Simulation summary

[GW (G₀W₀@PBE)] germanium monosulfide (GeS) in R3m, #160: calculated lowest direct band-gap energy E_dir = 0.591 eV [experiment: GeS (Pnma): smallest direct gap 1.59 eV (single crystal, 295 K, photoreflectance)]
[HSE06@PBE] WSSe, nanosheet: calculated lowest direct band-gap energy E_dir = 2.247 eV
[GFN1-xTB (tight binding)] InN in F-43m: mean atomic volume = 17.4 Å^3/atom [experiment: InN (P63mc): volume 15.39 Å³/atom (diffraction)]
[DFT-PBE] AlGa₂InO₆ in R3, #146, R3 order with 42% unlike pairs: lattice constant a = 5.143 Å, cell parameter along the c axis = 13.65 Å, theoretical density = 6.009 g/cm^3, average nearest-neighbor distance = 1.953 Å
[PET-OMat-S (machine-learned potential)] SnRuSr₂O₆ in P4/mmm, #123, at 5 GPa: mean atomic volume = 12.8 Å^3/atom
[DFT-PBE] hexagonal molybdenum phosphide, at 1.5 GPa: calculated electronic band gap = 0.00 eV [experiment: MoP (P-6m2) at ambient pressure: band gap 0 eV (a metal, no gap)]
[MACE-MPA-0 (machine-learned potential)] Sn₂Cu₃Ni₂Co in Pm, #6, -3% uniaxial strain along [100]: strain energy per atom = 5.746 meV per atom, stress along the uniaxial loading direction (positive for tension) = -4.597 GPa
[DFT-PBEsol] In3PSb2 in I4/mmm, at 3 GPa: electronic density of states near the Fermi level (within about 0.2 eV) = 0.558 states/eV per atom
[PBE+D3(BJ)] ordered GaTe₀.₅Se₀.₅ in P6̄m2, #187, at 2 GPa: lattice constant a = 3.881 Å, cell parameter along the c axis = 15.80 Å, theoretical density = 5.575 g/cm^3, average nearest-neighbor distance = 2.493 Å, distance from tellurium to the closest atom in its first coordination shell = 2.619 Å, longest Te bond length in the first coordination shell = 2.619 Å
[PET-OMat-S+D3(BJ) (machine-learned potential)] Zr₃Ge₃N₈ in Imm2, #44: E_form = -0.75 eV atom⁻¹
[DFT-PBEsol] Sr₂H₂ClBr in P4mm, #99, at 12 GPa: (V − V0)/V0 = -17.78 %
[DFT-PBEsol] nickel(II) oxide (NiO) in R3̄m, #166, +1.2% uniaxial strain along [0001]: lattice constant a = 2.910 Å, cell parameter along the c axis = 7.174 Å, theoretical density = 7.072 g/cm^3, average nearest-neighbor distance = 2.062 Å, distance from nickel to the closest atom in its first coordination shell = 2.062 Å, longest Ni bond length in the first coordination shell = 2.062 Å [experiment: unstrained NiO (NaCl type, rhombohedrally distorted, R-3m): a = 4.18 Å; unstrained NiO (trigonal, R-3m): density 6.79 g/cm³ (296 K, X-ray density)]
[DFT-PBE] Pb2HfSnO6 in P4/mmm: calculated electronic band gap = 2.42 eV
[DFT-PBE] Al₂GaInSb₄ in Pm, #6, -1.5% uniaxial strain along [001] (remark: doubtful: the gap is so narrow that the bands may be inverted): electron effective mass m* = 0.05 m₀
[hybrid DFT (HSE06)] CSiO₄ in P6̄m2, #187: calculated lowest direct band-gap energy E_dir = 7.409 eV
[DFT-PBE] ordered CdSe₀.₅Te₀.₅ in R3m, #160: mean atomic volume = 33.0 Å^3/atom